First-principles data

IrSi<sub>2</sub> (Fm-3m, no. 225)
functional: sX-LDA
average volume per atom: 15 Å³ per atom

Sc4Hf2TlIn (P4/mmm), -0.75% biaxial strain in the (001) plane
functional: HSE12s
average volume per atom: 23 Å³ per atom

SrZn2InGe (I4mm)
functional: BEEF-vdW
average volume per atom: 24 Å³ per atom

V<sub>3</sub>C (Pnma, no. 62)
functional: GFN1-xTB (tight binding)
remark: doubtful: it relaxed to a cell whose proportions differ from the given one's by over 8%
average volume per atom: 12 Å³ per atom

C<sub>6</sub>H<sub>2</sub>Ga<sub>2</sub>Cl<sub>2</sub>O<sub>4</sub> (P-1, no. 2)
functional: r2SCAN+D3(BJ)
average volume per atom: 13 Å³ per atom

CoNi<sub>2</sub>InSb (P-6m2, no. 187)
functional: DFT-PBEsol
average volume per atom: 15 Å³ per atom

SrGeCl<sub>6</sub> (Fm-3m, no. 225)
functional: DFT-r2SCAN
average volume per atom: 35 Å³ per atom

B2Al4N5As (P3m1)
functional: DFT-PBEsol
average volume per atom: 11 Å³ per atom

BaNiCu2 (R3m), +1% biaxial strain in the (0001) plane
functional: DFT-r2SCAN
average volume per atom: 21 Å³ per atom

PuRhGa (P-62m, no. 189)
functional: DFT-r2SCAN
remark: not the ground state
average volume per atom: 19 Å³ per atom

LaIr2In2 (I4/mmm)
functional: DFT-PBEsol
average volume per atom: 22 Å³ per atom

TlSe-type InGaTe2 (I4/mcm), -1% biaxial strain in the (100) plane
functional: MACE-MPA-0 (machine-learned potential)
average volume per atom: 31 Å³ per atom

Cs<sub>2</sub>AuRhF<sub>6</sub> (Fm-3m, no. 225)
functional: WC
average volume per atom: 17 Å³ per atom

Rh<sub>2</sub>Co<sub>7</sub>Ni (P3m1, no. 156), at 20 GPa
functional: SevenNet-l3i5 (machine-learned potential)
average volume per atom: 11 Å³ per atom

K2Ga3 (I4/mmm)
functional: PET-OMat-S (machine-learned potential)
average volume per atom: 29 Å³ per atom

Cs<sub>2</sub>K<sub>2</sub>HgSb<sub>2</sub> (R-3m, no. 166)
functional: DFT-HSE06
average volume per atom: 51 Å³ per atom

BeSiSb<sub>2</sub> (Amm2, no. 38)
functional: TM
average volume per atom: 24 Å³ per atom

Sc<sub>5</sub>RhPd<sub>4</sub> (P4/mmm, no. 123), +2% biaxial strain in the (100) plane
functional: DFT-r2SCAN
average volume per atom: 18 Å³ per atom

SnSiGeO<sub>6</sub> (P1, no. 1)
functional: rigid-ion Morse (force field)
average volume per atom: 16 Å³ per atom

Mo2NbW5 (Cmmm)
functional: r2SCAN+SOC
average volume per atom: 16 Å³ per atom

Mo<sub>3</sub>GaC<sub>2</sub> (P6<sub>3</sub>/mmc, no. 194)
functional: DFT-PBEsol
average volume per atom: 12 Å³ per atom

CuAlS<sub>2</sub> (P6<sub>3</sub>/mmc, no. 194)
functional: DFT-HSE06
average volume per atom: 19 Å³ per atom
observed: CuAlS2 (I-42d): volume = 18.57 Å³/atom (diffraction)

TaGe (Fm-3m)
functional: MS1
average volume per atom: 17 Å³ per atom

CsNa<sub>2</sub>AsO<sub>4</sub> (I-42m, no. 121)
functional: DFT-r2SCAN
average volume per atom: 17 Å³ per atom

PtAl<sub>4</sub>Ga (P4/mmm, no. 123)
functional: DFT-r2SCAN
average volume per atom: 18 Å³ per atom

MgCd2Y3Au2Ag (Amm2), Amm2 order with 67% unlike pairs
functional: DFT-r2SCAN
average volume per atom: 23 Å³ per atom

Hg3S2Te (Imm2)
functional: DFT-r2SCAN
average volume per atom: 29 Å³ per atom

CuGeO<sub>3</sub> (R3c, no. 161)
functional: DFT-PBEsol
average volume per atom: 10 Å³ per atom
observed: CuGeO3 (Pmma): volume = 11.98 Å³/atom (diffraction)

RbHf2Cl6 (P-31m)
functional: DFT-r2SCAN
average volume per atom: 29 Å³ per atom

ScZr<sub>2</sub>Rh<sub>4</sub>Zn (R-3m, no. 166), +1.5% biaxial strain in the (11-20) plane
functional: DFT-PBEsol
average volume per atom: 16 Å³ per atom

Lu<sub>2</sub>S<sub>3</sub> (Pnma, no. 62), -1% uniaxial strain along [001]
functional: PET-OMat-S (machine-learned potential)
average volume per atom: 20 Å³ per atom

Ca<sub>2</sub>MoO<sub>4</sub> (I4/mmm, no. 139)
functional: DFT-PBEsol
average volume per atom: 13 Å³ per atom